Computed values

Au2GaAsSe4 (#82) | PBEsol | average volume per atom 26 Å^3/atom
sodium titanium selenide NaTiSe4 (#14) | LDA | average volume per atom 23 Å^3/atom [observed: volume 23.86 Å³/atom (diffraction)]
WSe2 (tungsten(IV) selenide) (#187), +1.5% biaxial strain in the (0001) plane | r2SCAN+rVV10 | average volume per atom 22 Å^3/atom [observed: unstrained WSe2 (P63/mmc): volume 20.26 Å³/atom (diffraction)]
Li2Si3O7 (lithium trisilicate) (#57), +0.8% uniaxial strain along [100] | r2SCAN | average volume per atom 12 Å^3/atom [observed: unstrained Li2Si3O7 (Pbcm): volume 11.95 Å³/atom (298 K, diffraction)]
Sn7S2Se2Te3 (#166), +2.4% biaxial strain in the (0001) plane | PBEsol | average volume per atom 28 Å^3/atom
CoNi5Te8 (F-43m) | SevenNet-l3i5 (machine-learned potential) | average volume per atom 22 Å^3/atom
CeTeF (#129) | PBEsol | average volume per atom 22 Å^3/atom
V2Ni intermetallic (#140) | r2SCAN | average volume per atom 13 Å^3/atom